Computed values

Ag₅CsTe₃ in P4₂/mnm was studied in HSE06, where its theoretical energy band gap equals 0.73 eV.
chalcopyrite cadmium germanium arsenide in I-42d was studied in r²SCAN0, where its shear modulus of a randomly oriented polycrystal equals 35.1 GPa, its E_iso equals 89.9 GPa, its isotropic Poisson's ratio equals 0.279, its elastic stiffness coefficient c11 equals 103 GPa, its elastic stiffness coefficient c12 equals 50.2 GPa and its elastic stiffness coefficient c13 equals 53.3 GPa. In experiments on CdGeAs2 (I-42d), the shear modulus is 28 GPa, the Young's modulus is 76.2 GPa, the Poisson's ratio is 0.32, the C11 is 94.5 GPa (tetragonal, single crystal, 298 K), the C12 is 60.5 GPa (single crystal) and the C13 is 59.7 GPa (tetragonal, single crystal, 298 K).
full-Heusler GeRu₂V was studied in vdW-DF3-opt2, where its μ_spin(V) equals 0.88 Bohr magnetons.
Within PBEsol+U, ZnCr2O4 in Fd-3m (remark: on the crystal relaxed again in that, with a U of 2.8 eV on Cr) is found to have a static dielectric constant ε_0 of 9.8.
Within optB86b-vdW, Ca₃LiO₆Os in R-3c is found to have a μ_spin(Os) of 1.20 Bohr magnetons. Measurements on Ca3LiO6Os (R-3c) find an ordered moment of 2.2 μB (for Os, neutron powder diffraction).
dithallium tritelluride (Tl₂Te₃) in Cc (on the r2SCAN+rVV10 structure) was studied in HSE06, where its theoretical energy band gap equals 0.73 eV. Measurements on Tl2Te3 (C2/c) find a band gap of 0.7 eV (single crystal, conductivity and Hall effect).
Within LAK, Au₂V in Cmcm is found to have an E_form of -0.12 eV/atom.
rock salt rubidium chloride in Fm-3m was studied in LAK, where its cell volume per atom equals 35.1 Å^3/atom. Measurements on it find a volume of 35.60 Å³/atom (diffraction).